Calculated properties

formula & symmetry & case & method & calculated smallest direct gap [eV] & experimental value \\
\hline
SnGeTe$_3$ & P2$_1$/c & - & AK13 & 0.801 & - \\
Sc$_2$GeS$_4$ & Fd$\bar{3}$m & - & mBJ & 1.259 & - \\
BaCu$_2$O$_2$ & I4$_1$/amd & - & HSEsol & 2.617 & - \\
Cs2AuBi & Cmcm & - & evGW0@r2SCAN & 1.626 & - \\
h-boron nitride & - & - & HSE06@PBE & 4.853 & BN (hexagonal (layered), P63/mmc): smallest direct gap 6.42 eV (film, 300 K, photocurrent excitation spectroscopy) \\
GaScO$_3$ & Cmcm & at the lattice parameters of GaAlO$_3$ & hybrid DFT (HSE06) & 5.265 & - \\
NaIn$_4$I$_5$ & R$\bar{3}$m & under biaxial strain of +3.6% in the (0001) plane & DFT (r2SCAN) & 1.741 & - \\
In$_7$P$_5$As$_2$ & I$\bar{4}$m2 & under biaxial strain of +4.5% in the (100) plane & hybrid DFT (HSE06) & 0.344 & - \\